Computed values

| Crystal | Space group | Theory | Result | measured |
|---|---|---|---|---|
| Zn2SiO4 phase III | - | r2SCAN+rVV10 | mean linear thermal expansion at 300 K in the full quasi-harmonic approximation by r2SCAN 2.1 10⁻⁶/K; share of the positive part of the expansion at 300 K that modes with a negative Grüneisen parameter cancel, by r2SCAN 45 % | Zn2SiO4 (R-3): linear thermal expansion coefficient 3.18 10⁻⁶/K (298 to 1273 K) |
| InCu2BSe4 | I-42m | r2SCAN meta-GGA | mean linear thermal expansion at 300 K in the full quasi-harmonic approximation by r2SCAN 10.2 10⁻⁶/K; share of the positive part of the expansion at 300 K that modes with a negative Grüneisen parameter cancel, by r2SCAN 6 %; lowest thermal expansion in any direction at 300 K by r2SCAN 8.5 10⁻⁶/K; highest thermal expansion in any direction at 300 K by r2SCAN 12.2 10⁻⁶/K; thermal expansion along the least expanding axis at 300 K by r2SCAN 8.5 10⁻⁶/K | - |
| stannite-type GaZn2CuS4 | - | r2SCAN meta-GGA | mean linear thermal expansion at 300 K in the full quasi-harmonic approximation by r2SCAN 8.6 10⁻⁶/K; share of the positive part of the expansion at 300 K that modes with a negative Grüneisen parameter cancel, by r2SCAN 3 % | - |
| Pd2CaSi | Pnma | r2SCAN meta-GGA | mean linear thermal expansion at 300 K in the full quasi-harmonic approximation by r2SCAN 14.4 10⁻⁶/K; share of the positive part of the expansion at 300 K that modes with a negative Grüneisen parameter cancel, by r2SCAN 0.00 % | - |
| InPd2Ca2 | C2/c | r2SCAN meta-GGA | mean linear thermal expansion at 300 K in the full quasi-harmonic approximation by r2SCAN 15.8 10⁻⁶/K; share of the positive part of the expansion at 300 K that modes with a negative Grüneisen parameter cancel, by r2SCAN 0.00 % | - |
| Zr5Hf3N8 | P-6m2 | r2SCAN meta-GGA | mean linear thermal expansion at 300 K in the full quasi-harmonic approximation by r2SCAN 6.5 10⁻⁶/K; share of the positive part of the expansion at 300 K that modes with a negative Grüneisen parameter cancel, by r2SCAN 0.00 %; thermal pressure coefficient from 300 to 1000 K by r2SCAN 5.86 MPa/K | - |
| Lu2SrO4 | Pnma | r2SCAN meta-GGA | mean linear thermal expansion at 300 K in the full quasi-harmonic approximation by r2SCAN 9.8 10⁻⁶/K; share of the positive part of the expansion at 300 K that modes with a negative Grüneisen parameter cancel, by r2SCAN 0.00 % | - |
| Ga2PbO4 | Ama2 | r2SCAN meta-GGA | mean linear thermal expansion at 300 K in the full quasi-harmonic approximation by r2SCAN 6.3 10⁻⁶/K; share of the positive part of the expansion at 300 K that modes with a negative Grüneisen parameter cancel, by r2SCAN 5 % | - |
| pilsenite (Bi4Te3) | - | r2SCAN+rVV10 | mean linear thermal expansion at 300 K in the full quasi-harmonic approximation by r2SCAN 15.5 10⁻⁶/K; share of the positive part of the expansion at 300 K that modes with a negative Grüneisen parameter cancel, by r2SCAN 0.00 %; adiabatic warming under pressure at 300 K by r2SCAN with dispersion forces 10.35 K/GPa | - |
| AlLiK2As2 | Ibam | r2SCAN+rVV10 | mean linear thermal expansion at 300 K in the full quasi-harmonic approximation by r2SCAN 23.6 10⁻⁶/K; share of the positive part of the expansion at 300 K that modes with a negative Grüneisen parameter cancel, by r2SCAN 0.00 % | - |
| YScO3 | Pnma | r2SCAN meta-GGA | mean linear thermal expansion at 300 K in the full quasi-harmonic approximation by r2SCAN 8.0 10⁻⁶/K; share of the positive part of the expansion at 300 K that modes with a negative Grüneisen parameter cancel, by r2SCAN 0.00 % | - |
| Ti3MgN4 | Pm-3m | r2SCAN meta-GGA | mean linear thermal expansion at 300 K in the full quasi-harmonic approximation by r2SCAN 8.6 10⁻⁶/K; share of the positive part of the expansion at 300 K that modes with a negative Grüneisen parameter cancel, by r2SCAN 0.00 % | - |
| Zn3MgSe4 | P-43m | r2SCAN meta-GGA | mean linear thermal expansion at 300 K in the full quasi-harmonic approximation by r2SCAN 7.7 10⁻⁶/K; share of the positive part of the expansion at 300 K that modes with a negative Grüneisen parameter cancel, by r2SCAN 18 %; thermoelastic relaxation strength at 300 K by r2SCAN 5.45 parts per thousand | - |
| ZnInGaO4 | R3m | r2SCAN meta-GGA | mean linear thermal expansion at 300 K in the full quasi-harmonic approximation by r2SCAN 6.0 10⁻⁶/K; share of the positive part of the expansion at 300 K that modes with a negative Grüneisen parameter cancel, by r2SCAN 4 % | - |
| rhombohedral GeTe | - | r2SCAN+rVV10 | mean linear thermal expansion at 300 K in the full quasi-harmonic approximation by r2SCAN 15.9 10⁻⁶/K; share of the positive part of the expansion at 300 K that modes with a negative Grüneisen parameter cancel, by r2SCAN 4 % | linear thermal expansion coefficient 23 10⁻⁶/K (298 K) |
| 211 MAX phase AlV2C | - | r2SCAN meta-GGA | mean linear thermal expansion at 300 K in the full quasi-harmonic approximation by r2SCAN 7.1 10⁻⁶/K; share of the positive part of the expansion at 300 K that modes with a negative Grüneisen parameter cancel, by r2SCAN 0.00 % | linear thermal expansion coefficient 9.4 10⁻⁶/K (polycrystal, 298 to 1473 K, dilatometry) |
| CdSr2P2 | Cmc2_1 | r2SCAN+rVV10 | mean linear thermal expansion at 300 K in the full quasi-harmonic approximation by r2SCAN 14.1 10⁻⁶/K; share of the positive part of the expansion at 300 K that modes with a negative Grüneisen parameter cancel, by r2SCAN 0.00 % | - |
| Al3Co4Fe | Im-3m | r2SCAN meta-GGA | mean linear thermal expansion at 300 K in the full quasi-harmonic approximation by r2SCAN 10.2 10⁻⁶/K; share of the positive part of the expansion at 300 K that modes with a negative Grüneisen parameter cancel, by r2SCAN 0.00 %; mismatch between 21 × 10⁻⁶/K and the mean linear thermal expansion at 300 K by r2SCAN 11.3 10⁻⁶/K | - |
| Ta2Si | I4/mcm | r2SCAN meta-GGA | mean linear thermal expansion at 300 K in the full quasi-harmonic approximation by r2SCAN 5.7 10⁻⁶/K; share of the positive part of the expansion at 300 K that modes with a negative Grüneisen parameter cancel, by r2SCAN 0.00 % | - |
| CsCl-type AlIr | - | r2SCAN meta-GGA | mean linear thermal expansion at 300 K in the full quasi-harmonic approximation by r2SCAN 7.9 10⁻⁶/K; share of the positive part of the expansion at 300 K that modes with a negative Grüneisen parameter cancel, by r2SCAN 0.00 % | - |
| AlNi2Y2 | Immm | r2SCAN meta-GGA | mean linear thermal expansion at 300 K in the full quasi-harmonic approximation by r2SCAN 13.6 10⁻⁶/K; lowest thermal expansion in any direction at 300 K by r2SCAN -2.5 10⁻⁶/K; highest thermal expansion in any direction at 300 K by r2SCAN 25.3 10⁻⁶/K | - |
| ZnHf4C2N | R-3m | r2SCAN meta-GGA | mean linear thermal expansion at 300 K in the full quasi-harmonic approximation by r2SCAN 7.8 10⁻⁶/K; share of the positive part of the expansion at 300 K that modes with a negative Grüneisen parameter cancel, by r2SCAN 0.00 % | - |
| NiYSi3 | Cmmm | r2SCAN meta-GGA | mean linear thermal expansion at 300 K in the full quasi-harmonic approximation by r2SCAN 9.7 10⁻⁶/K; share of the positive part of the expansion at 300 K that modes with a negative Grüneisen parameter cancel, by r2SCAN 0.00 % | - |
| FeSiB | Cmcm | r2SCAN meta-GGA | mean linear thermal expansion at 300 K in the full quasi-harmonic approximation by r2SCAN 10.8 10⁻⁶/K; share of the positive part of the expansion at 300 K that modes with a negative Grüneisen parameter cancel, by r2SCAN 2 %; product of Young's modulus and the square of r2SCAN's mean linear expansion at 300 K 24.1 J/(m³ K²) | - |